| crystal | symmetry | system | experimental value | functional | remark | result |
|---|---|---|---|---|---|---|
| orthorhombic SnGe₂O₆ | C222 | - | - | mBJ | - | CBM effective mass 0.50 m₀ |
| orthorhombic palladium niobium selenide Pd₃Nb₂Se₈ | Pbam | - | - | GGA-PBEsol | doubtful | hole eff. mass (directional harmonic avg.) 0.829 m₀ |
| trigonal InGaNSb | P3m1 | +0.5% equibiaxial strain in (0001) | - | GGA-PBEsol | - | unit-cell parameter a 3.890 Å; cell length c 6.580 Å; ρ 6.168 g cm⁻³; mean nearest-neighbour distance 2.186 Å; smallest first-neighbour distance of nitrogen 1.932 Å; longest N–X distance (X = first-shell neighbor) 1.932 Å |
| elpasolite Cs2LiYCl6 | Fm-3m | -0.8% uniaxial strain along [001] | unstrained Cs2LiYCl6 (Fm-3m): volume = 28.82 Å³/atom (diffraction) | DFT-LDA | - | average volume per atom 25.9 A^3/atom |
| 4H-SnS2 | P63mc | - | band gap = 2.22 eV (4-layer polytype, optical absorption) | rev-vdW-DF2 | - | computed electronic band gap 0.79 eV |
| tetragonal GaCu₂ intermetallic | I4/mmm | - | - | GGA-PBE | - | mean density of states in a window of roughly ±0.2 eV centred on EF 0.267 states/eV per atom; ⟨vF⟩ 10.47 10⁵ m/s |
| CaZn2Sb2 | P-3m1 | -1.5% biaxial strain in the (0001) plane | unstrained CaZn2Sb2 (P-3m1): volume = 25.50 Å³/atom (diffraction) | GGA-PBE | - | average volume per atom 25.9 A^3/atom |
| cubic sodium hexafluoroscandate (Na₃ScF₆) | Fm3̄m | - | - | GGA-PBEsol | - | CBM effective mass 0.60 m₀ |
| rhombohedral MgGd₂Pt₉ intermetallic | R3m | - | - | PBE+U | - | computed band gap on the k-point mesh, which may exceed the true gap (0 if below 0.1 eV) 0.00 eV |
| cubic ordered Mg₀.₇₅Zn₀.₂₅O | Pm3̄m | +1.6% equibiaxial strain in (001) | - | GW (G0W0 from PBE) | - | computed electronic band gap 4.01 eV |
| cubic cobalt(II,III) oxide | - | - | Debye temperature = 525 K (298 K, diffraction, neutron temperature factor) | GGA-PBEsol | - | vt (polycrystal) 3.612 km/s; elastic-constant Debye temperature TD 579.5 K |
| cubic manganese indium gallium carbide Mn₆InGaC₂ | Fm3̄m | FM state | - | GGA-PBEsol | - | formation energy per atom -0.11 eV atom⁻¹ |
| LaZn2 | Imma | -0.8% biaxial strain in the (001) plane | unstrained LaZn2 (Imma): volume = 23.00 Å³/atom (diffraction) | GGA-PBEsol | - | average volume per atom 21.1 A^3/atom |
| orthorhombic ordered NiGe₀.₅Si₀.₅ | Pmn2₁ | +2% equibiaxial strain in (001) | - | SevenNet-l3i5 (machine-learned potential) | - | strain energy per atom 4.556 meV/atom; average of the two in-plane principal stresses (tension taken as positive) 2.806 GPa |
| trigonal GaAlNP | P3m1 | - | - | GGA-PBEsol | - | formation energy per atom -0.41 eV atom⁻¹ |
| rhombohedral MgCdSiGeO₆ | R3 | +2.25% equibiaxial strain in (0001) | - | GGA-PBE | - | computed direct gap Eg,dir 2.556 eV |
| TiSn2S6 | P-3m1 | -2.4% biaxial strain in the (0001) plane | - | PBE+D3(BJ) | - | average volume per atom 20.5 A^3/atom |
| VFe2Al | Fm-3m | +2% biaxial strain in the (110) plane | - | DFT-LDA | - | lowest ω_opt(Γ) (< 0 if imaginary) 219.3 1/cm |
| cubic hafnium silicate (HfSiO₄) | F4̄3m | - | HfSiO4 (amorphous): band gap = 6.0 eV | GW (G0W0 from LDA) | - | computed electronic band gap 7.31 eV |
| tetragonal manganese sulfide (MnS) | I4̄m2 | (001)-plane biaxial strain: -2.25%, cell clamped out of plane | - | GGA-PBEsol | - | magnetization M 0.00 μ_B/atom |
| spinel CuCo2Se4 | Fd-3m | - | - | DFT-LDA | - | average volume per atom 16.6 A^3/atom |
| trigonal ordered Sn₀.₈₇₅Si₀.₁₂₅ | P3m1 | - | - | r²SCAN | - | formation energy per atom 0.08 eV atom⁻¹ |
| Ba2YTaO6 | Fm-3m | - | band gap = 4.6 eV (powder, diffuse reflectance) | GGA-PBEsol | - | computed direct gap Eg,dir 3.375 eV |
| CaAl2Si2-type BaMg₂As₂ | - | - | - | r²SCAN | - | computed direct gap Eg,dir 1.934 eV |